Computed values

In the lab, bulk NbP (I41md) shows a band gap of 0 eV (a metal, no gap). When the (110) facet of niobium phosphide (NbP) [I4_1md, tetragonal] (7.0 Å thick) is calculated with GGA-PBEsol, the calculated Eg is 0.00 eV. In the lab, SnSSe (alloy, P-3m1) shows a band gap of 1.59 eV (nanostructure, diffuse reflectance). When an ultrathin sheet of Janus SnSSe (1 layer thick) is calculated with PBE0@PBE, the calculated Eg is 2.42 eV. Measurements on bulk Sb2Se3 (orthorhombic, Pnma) find a band gap of 1.2 eV. We ran PBE+D3(BJ) on an ultrathin sheet of antimony selenide (Sb2Se3) [Pnma, orthorhombic] (1 layer thick) and found that its calculated Eg is 0.81 eV. When the (100) surface of Si2CGe [Pmn21] (5.2 Å film) is calculated with DFT-LDA, the calculated Eg is 0.00 eV.